Simulation summary

When monoclinic Ba4Sr3MgGe4 in Pm (on the lattice of Ba4Sr3MgSi4) is calculated with GGA-PBEsol (remark: doubtful: the gap is so narrow that the bands may be crossed or inverted), the computed direct band gap is 0.021 eV. We ran rev-vdW-DF2 on BeCu2GeS4 in I-4 and found that its computed direct band gap is 0.990 eV. When orthorhombic Na2SiSe3 in Cmc21 is calculated with GLLB-SC, the computed direct band gap is 4.406 eV. We ran HSE06 hybrid DFT on rhombohedral ordered GaAs0.875Sb0.125 in R3 (on the lattice of In8As7Sb) (remark: doubtful: the k-points may have missed a band edge, or a crossing of bands) and found that its computed direct band gap is 0.296 eV. We ran mBEEF on Te2SeSO8 in Cm (-1.6% uniaxial strain along [100]) and found that its computed direct band gap is 3.574 eV. When monoclinic Hf2NbVO8F2 in Cm is calculated with HSE12s, the computed direct band gap is 5.006 eV. When Ge13SiC2 in Cm (-3% uniaxial strain along [001]) is calculated with HISS (remark: doubtful: the k-points may have missed a band edge, or a crossing of bands), the computed direct band gap is 0.225 eV. When rhombohedral silver gallium sulfide in R-3m (+0.75% shear strain between [11-20] and [1-100]) is calculated with HISS, the computed direct band gap is 2.793 eV. When unstrained AgGaS2 (chalcopyrite, I-42d) is measured, the band gap is 2.73 eV (300 K). When orthorhombic molybdenum hexafluoride in Pnma (-0.75% uniaxial strain along [001]) is calculated with r²SCAN+D3(BJ), the computed direct band gap is 4.427 eV. When rhombohedral MgPb4S2Se3 in R3m is calculated with HSE06 hybrid DFT, the computed direct band gap is 1.851 eV. When CaO2 in I4/mmm (at 4 GPa) is calculated with DD-RSH-CAM, the computed direct band gap is 7.071 eV. We ran HSE06 hybrid DFT on monoclinic Sr2LuSbO6 in C2/m and found that its computed direct band gap is 5.561 eV. We ran GGA-PBEsol on rhombohedral cadmium metagermanate in R-3c (at 5 GPa) and found that its computed direct band gap is 1.317 eV. When monoclinic Pd2AgS4 in P2/m is calculated with HSE06 hybrid DFT, the computed direct band gap is 0.990 eV. We ran HSEsol on trigonal ordered Zn0.5Hg0.5S0.5Se0.5 in P3m1 (on the lattice of CdHgSSe) and found that its computed direct band gap is 0.873 eV. When orthorhombic In5As3S3 in Pmm2 is calculated with LAK, the computed direct band gap is 1.005 eV. When double perovskite LiLa2NbO6 (-1.2% biaxial strain in the (001) plane) is calculated with GGA-PBEsol, the computed direct band gap is 3.609 eV. We ran DFT-LDA on r-boron nitride in R3m (+3% shear strain between [1-100] and [11-20]) and found that its computed direct band gap is 4.571 eV. Experimentally, BN (hexagonal (h-BN), P63/mmc) has a smallest direct gap of 6.4 eV (film, 300 K, photocurrent spectroscopy). When Cu4Zn2SiGeS8 in C2 (+3% uniaxial strain along [010]) is calculated with rSCAN, the computed direct band gap is 1.333 eV. We ran HSE06 hybrid DFT on trigonal NaLi2AcP2 in P-3m1 and found that its computed direct band gap is 1.866 eV. When orthorhombic SrCa2MoN4 in Pmn21 (at 4 GPa) is calculated with HSE06 hybrid DFT, the computed direct band gap is 3.852 eV. When ZnSiO3 in Pnma is calculated with N12-SX, the computed direct band gap is 6.074 eV and the optical transition energy (median) is 14.44 eV. We ran TASK on triclinic C3H5NTe2 in P-1 (at 1 GPa) and found that its computed direct band gap is 2.483 eV. When hexagonal AlB2As3 in P63mc is calculated with sX-LDA, the computed direct band gap is 0.945 eV and the optical transition energy (median) is 5.393 eV. When trigonal Ba3ZnTaNbO9 in P3m1 is calculated with r2SCAN meta-GGA, the computed direct band gap is 3.777 eV. When tetragonal K2CaTa2O7 in I4/mmm is calculated with r²SCAN+rVV10, the computed direct band gap is 3.065 eV. When InGa3Tl4Se8 in P3m1 (-0.5% biaxial strain in the (0001) plane) is calculated with HSE06+D3(BJ), the computed direct band gap is 0.571 eV. We ran TASK on monoclinic strontium aluminate in P21 (-1.5% biaxial strain in the (100) plane, other dimensions held) and found that its computed direct band gap is 7.082 eV. As measured, unstrained SrAl2O4 (P21) has a band gap of 6.5 eV. When boron oxide-I is calculated with PBE0@PBE, the computed direct band gap is 9.548 eV. When triclinic C26H34N4 in P-1 is calculated with PBE0, the computed direct band gap is 3.147 eV. When monoclinic Si3TeO8 in C2 is calculated with RS-DDH, the computed direct band gap is 7.018 eV. We ran GFN1-xTB (tight binding) on 21H-SiC in P3m1 (-3% biaxial strain in the (0001) plane) and found that its computed direct band gap is 2.759 eV. As measured, unstrained SiC (cubic, F-43m) has a smallest direct gap of 6.0 eV (300 K).